Task: estimate the DFT-PBEsol result for yttrium orthoniobate (P2/c).
Answer: polycrystalline transverse sound velocity 3.505 km/s and Debye temperature from elastic wave velocities 509.6 K

Task: estimate the MACE-MPA-0 (machine-learned potential) result for NbVO5 (Ama2) (+3.6% biaxial strain in the (001) plane).
Answer: strain energy E_s 7.677 meV per atom and average in-plane stress (tensile positive) 1.747 GPa

Q: What does TASK give for CaFeOS (P21) (+2.4% biaxial strain in the (100) plane)?
A: The total magnetic moment per atom is 0.0 Bohr magnetons per atom.

Q: What does B3LYP give for Hg2Be2SSe3 (P3m1)?
A: The computed E_g is 1.3 eV.

Task: estimate the DFT-HSE06 result for BaAuSn (P63/mmc) (+1.5% biaxial strain in the (11-20) plane, other dimensions held).
Answer: average DOS within approximately ±0.2 eV of the Fermi level 0.825 states/eV per atom, strain energy E_s 3.745 meV per atom and average in-plane stress (tensile positive) 1.207 GPa

Q: What does PET-MAD-S 1.6 (machine-learned potential) give for In2Al5As5Bi2 (R3m) (remark: without LO-TO splitting)?
A: The highest-frequency Γ mode without LO–TO splitting is 376 cm⁻¹.

Task: estimate the DFT (LDA) result for Sr3GaO (Pm-3m).
Answer: Poisson's ratio (Voigt–Reuss–Hill average) 0.256, polycrystalline longitudinal elastic wave velocity v_l 4.346 km/s, polycrystalline transverse sound velocity 2.490 km/s and Debye temperature from elastic wave velocities 281.3 K

Q: What does MS0 give for TiSi2C3 (P3m1) (at 10 GPa)?
A: The computed E_g (direct) is 1.531 eV.

Task: estimate the PBEsol+DMFT result for ScCuRhSi2 (F222).
Answer: long-time d-shell moment in the paramagnet (maximum over sites) 0.076 μB, maximum equal-time d-shell moment 1.124 μB and quasiparticle mass enhancement factor m*/m_b 1.036

Q: What does DFT-PBEsol give for TaV3N4 (Cmm2)?
A: The average DOS within approximately ±0.2 eV of the Fermi level is 0.127 states/eV per atom, the VRH shear modulus G is 260.2 GPa, the Hill-averaged Young's modulus is 627.3 GPa, the Poisson's ratio (Voigt–Reuss–Hill average) is 0.205, the polycrystalline longitudinal elastic wave velocity v_l is 8.824 km/s and the polycrystalline transverse sound velocity is 5.374 km/s.

Task: estimate the HSE12 result for HfTiN2O (I4mm).
Answer: computed E_g (direct) 2.926 eV

Q: What does MACE-MPA-0 (machine-learned potential) give for NbNiSi (P-62m)?
A: The VRH shear modulus G is 94.09 GPa, the Hill-averaged Young's modulus is 245.5 GPa, the single-crystal elastic constant C11 is 297.2 GPa, the single-crystal elastic constant C12 is 147.7 GPa, the single-crystal elastic constant C13 is 175.0 GPa and the single-crystal elastic constant C33 is 300.1 GPa.

Q: What does DFT-HSE06 give for InGaAl6N8 (P3m1)?
A: The computed E_g (direct) is 2.318 eV.

Task: estimate the DFT-HSE06 result for hexagonal magnesium boronitride (+0.5% biaxial strain in the (11-20) plane).
Answer: atomic volume 12 Å³/atom
Experiment gives unstrained Mg3BN3 (P63/mmc) a volume of 12.46 Å³/atom (diffraction).

Task: estimate the PET-MAD-S 1.6+D3(BJ) (machine-learned potential) result for BiSeBr (P21/m) (remark: without LO-TO splitting).
Answer: highest-frequency Γ mode without LO–TO splitting 181 cm⁻¹
In the lab, BiSeBr (Pnma) shows a highest zone-centre phonon of 180 cm⁻¹ (film, Raman).

Q: What does DFT-PBEsol give for MgZnCuInS4 (I-4) (+6.75% shear strain between [001] and [110])?
A: The strain energy E_s is 10.83 meV per atom and the shear stress σ_s is 2.474 GPa.

Task: estimate the rev-vdW-DF2 result for BaSr2CaSe4 (P2/m).
Answer: polycrystalline transverse sound velocity 2.536 km/s and Debye temperature from elastic wave velocities 265.1 K

Task: estimate the mBJ result for Al2NP (P3m1).
Answer: conduction-band effective mass 0.25 mₑ

Q: What does DFT (LDA) give for Sn2Si2CGe3 (Amm2)?
A: The incompressibility is 80 GPa.

Task: estimate the GW (G0W0 from HSE06) result for Sr2YSbO6 (C2/m).
Answer: computed E_g 6.6 eV

Q: What does PET-OMat-S+D3(BJ) (machine-learned potential) give for In2Al2GaP4As (Imm2)?
A: The polycrystalline longitudinal elastic wave velocity v_l is 5.549 km/s, the polycrystalline transverse sound velocity is 3.082 km/s and the Debye temperature from elastic wave velocities is 361.3 K.

Task: estimate the DFT-PBEsol result for Sr2RuAlO6 (Fm-3m) (+1.5% biaxial strain in the (001) plane) (remark: not the ground state).
Answer: average DOS within approximately ±0.2 eV of the Fermi level 0.306 states/eV per atom, spin polarisation in the vicinity of the Fermi level 10.48 %, largest on-site spin moment 1.349 μB, strain energy E_s 4.960 meV per atom and average in-plane stress (tensile positive) 4.625 GPa

Q: What does DFT-r2SCAN give for SnCd4Se2Te3 (R3m)?
A: The atomic volume is 27 Å³/atom.

Q: What does DFT (LDA) give for MgPb2Se3 (P-3m1) (remark: doubtful: the gap is so narrow that the bands may be inverted)?
A: The conduction-band effective mass is 0.22 mₑ.